Calculated properties

r2SCAN+rVV10 run on rock-salt HfC (Fm-3m, cubic) finished: formation enthalpy = -1.1 eV/atom [experiment: formation enthalpy = -209.6 kJ/mol]
r2SCANh run on Nb5Ga3 (I4/mcm, tetragonal) finished: formation enthalpy = -0.5 eV/atom [experiment: formation enthalpy = -212 kJ/mol (give or take 0.018, by direct synthesis calorimetry)]
B3LYP run on Tl3PS4 (Pnma, orthorhombic) (remark: it relaxed far from the starting structure) finished: formation enthalpy = -0.5 eV/atom
optB86b-vdW run on LaCuOS (P4/nmm, tetragonal) finished: formation enthalpy = -2.2 eV/atom
vdW-DF-cx run on B20 FeGe finished: formation enthalpy = -0.2 eV/atom
r2SCAN run on Rb3Sb2Br9 (P-3m1) finished: formation enthalpy = -1.3 eV/atom
r2SCAN-L run on PtCu3 (Pm-3m) finished: formation enthalpy = -0.1 eV/atom [experiment: formation enthalpy = -43.19 kJ/mol, or -0.1119 eV/atom (powder, direct synthesis calorimetry)]
PBE0 run on inverse spinel MgIn2S4 (Imma, orthorhombic) finished: formation enthalpy = -1.0 eV/atom
PBEsol run on BaHgS2 (Pmc21) finished: formation enthalpy = -1.2 eV/atom
revPBE+D3 run on A15 Cr3Si finished: formation enthalpy = -0.5 eV/atom [experiment: formation enthalpy = -138 kJ/mol (298 K)]
HSE06+D3 run on ilmenite-type MgTiO3 finished: formation enthalpy = -3.1 eV/atom [experiment: formation enthalpy = -1576.2 kJ/mol]
BLYP run on cubic SrGeO3 finished: formation enthalpy = -2.1 eV/atom
LDA run on monoclinic Ga2Se3 finished: formation enthalpy = -0.6 eV/atom [experiment: Ga2Se3 (phase not stated): formation enthalpy = -406 kJ/mol, or -0.841 eV/atom (298 K, emf cell)]
RPBE run on CsCl-type CsI finished: formation enthalpy = -1.5 eV/atom [experiment: formation enthalpy = -346.6 kJ/mol (298.15 K, evaluated thermochemical data)]
BLYP run on B20 MnSi (P213, cubic) finished: formation enthalpy = -0.2 eV/atom [experiment: formation enthalpy = -58.8 kJ/mol (298 K)]
vdW-DF-cx run on alunite (KAl3(SO4)2(OH)6) finished: formation enthalpy = -1.9 eV/atom [experiment: formation enthalpy = -5169.8 kJ/mol, or -2.0608 eV/atom (alunite, 298 K, synthetic, almost stoichiometric)]